Calculated properties

1. SnB2TiS6 (space group R-3), +1% biaxial strain in the (0001) plane, other dimensions held: GGA-PBEsol E$_{strain}$ 1.991 meV per atom, ⟨σ$_{∥}$⟩ (tension positive) 1.607 GPa
2. Sc$_{2}$SbAsSe$_{6}$ (space group Pm): HSE hole eff. mass (directional harmonic avg.) 0.408 m₀
3. Rb2ThBr2I4 (space group C2/m, #12): HSE calculated E$_{g}$ (direct) 4.093 eV
4. ordered Sn$_{0.5}$Ge$_{0.5}$ (space group Cm): HSE03 calculated bandgap 0.00 eV
5. zinc-blende CoN, uniaxial ε_[110] = -4.5%, ε$_{⊥}$ = 0: DFT-LDA DOS within ~0.2 eV of E$_{F}$ 0.652 states/eV per atom, Fermi-surface average of v$_{F}$ 5.239 10⁵ m/s, E$_{strain}$ 23.26 meV per atom, uniaxial stress (+ tensile, − compressive) -18.92 GPa
6. berndtite (SnS$_{2}$) (space group P$\bar{3}$m1): r2SCAN+rVV10 average volume per atom 23.0 Å³ per atom
7. scheelite ScVO$_{4}$, (110) in-plane biaxial strain of +2%, no out-of-plane cell relaxation: DD-RSH-CAM calculated bandgap 5.02 eV; vs measured: unstrained ScVO4 (I41/amd): optical gap = 3.49 eV (77 K, lowest band of the luminescence excitation spectrum)
8. MgAl$_{2}$O$_{4}$ spinel (space group Fd$\bar{3}$m): r²SCAN (remark: without LO-TO splitting) top zone-centre optical mode 776 cm⁻¹; vs measured: highest zone-centre phonon = 768 cm⁻¹ (cubic spinel, single crystal, confocal Raman)
9. CdZn$_{3}$W$_{4}$O$_{16}$ (space group P2): HSE calculated E$_{g}$ (direct) 4.471 eV
10. Rb2K3AuO2Te (space group Pmm2): r²SCAN (remark: doubtful) hole eff. mass (directional harmonic avg.) 2.171 m₀
11. RbCsAg$_{3}$AuP$_{2}$ (space group Cm): r²SCAN (remark: doubtful) static relative permittivity 12.3
12. HfZrIn (space group P4/nmm): BEEF-vdW DOS within ~0.2 eV of E$_{F}$ 0.914 states/eV per atom